trigonal SiSe2 (P-3m1, trigonal) | SCAN0 | calculated Eg^dir: 2.831 eV
monoclinic Bi4As4Se8TeS3 (Pm, monoclinic) | HSE06+D3(BJ) | calculated Eg^dir: 0.602 eV
rhombohedral GaInSc2O6 (R3, rhombohedral) | HSE06 | calculated Eg^dir: 4.899 eV
Tl2O (R-3m), +0.75% uniaxial strain along [11-20] | rev-vdW-DF2 | calculated Eg^dir: 0.508 eV
C12H10Br2CdN2O4 (P-1), on the lattice of C12H10Cl2CdN2O4 | DD-RSH-CAM | calculated Eg^dir: 5.133 eV
triclinic C18H10Cl2O2S2 (P-1, triclinic), at 0.5 GPa | evGW0@PBEsol | calculated Eg^dir: 3.011 eV; vs experiment: C18H10Cl2O2S2 (P-1) at ambient pressure: optical gap 2.08 eV (295 K, optical spectroscopy)
orthorhombic AlTlPAs (Pmm2, orthorhombic) | GW (G0W0@HSE06) | calculated Eg^dir: 0.814 eV
rhombohedral K5H4F (R-3m, rhombohedral) | LDA | calculated Eg^dir: 3.308 eV